Calculated properties

Calculations on a neutral oxygen monovacancy (VO) in NbOBrI2 in C2, no. 5 (30-atom cell) with optPBE-vdW yield a theoretical widest gap near the Fermi level of 0.994 eV and a theoretical gap between filled and empty levels of 0.000 eV.

With PBE0, we obtain for an arsenic-on-selenium substitution (AsSe) (site 2 of 3) in Na2GeSe3 in P21/c, no. 14 (1 in 24) a theoretical widest gap near the Fermi level of 2.065 eV, a theoretical gap between filled and empty levels of 2.065 eV, a net spin moment of the cell of 1 μB and a largest spin moment on one atom of 0.397 μB. In the lab, undoped Na2GeSe3 (P21/c) shows a band gap of 2.6 eV (absorption edge in optical transmission).

Calculations on a neutral iodine monovacancy (VI) in Cs2TeI4 in I4/mmm, no. 139 (28-atom cell) with RS-DDH yield a theoretical widest gap near the Fermi level of 2.444 eV, a theoretical gap between filled and empty levels of 2.444 eV, a net spin moment of the cell of 1 μB and a largest spin moment on one atom of 0.474 μB.

Calculations on K3Ag3Sb2 in R-3m with HSE06 yield a theoretical widest gap near the Fermi level of 1.747 eV and a theoretical gap between filled and empty levels of 1.747 eV.

Calculations on a bismuth-on-phosphorus substitution (BiP) in Ag3PSe4 in Pmn21, no. 31 (1 in 4) with M11 (remark: doubtful) yield a theoretical widest gap near the Fermi level of 4.385 eV.

Calculations on a neutral gallium monovacancy (VGa) (site 1 of 2) in Ga2AlN3 in Cc, no. 9 (36-atom cell) with HSEsol yield a theoretical widest gap near the Fermi level of 1.623 eV, a theoretical gap between filled and empty levels of 0.538 eV, a net spin moment of the cell of 3 μB and a largest spin moment on one atom of 0.589 μB. In experiments on Ga2AlN3 (alloy, P63mc), the band gap is 4.09 eV (film, photoluminescence peak).

With DD-RSH-CAM, we obtain for 4H-SiC in P63mc a theoretical widest gap near the Fermi level of 3.377 eV and a theoretical gap between filled and empty levels of 3.377 eV. In experiments on it, the band gap is 3.26 eV (4H polytype).

Calculations on a germanium-on-carbon substitution (GeC) in AcCN2F in P21/m, no. 11 (1 in 6) with HSEsol yield a theoretical widest gap near the Fermi level of 3.514 eV and a theoretical gap between filled and empty levels of 3.514 eV.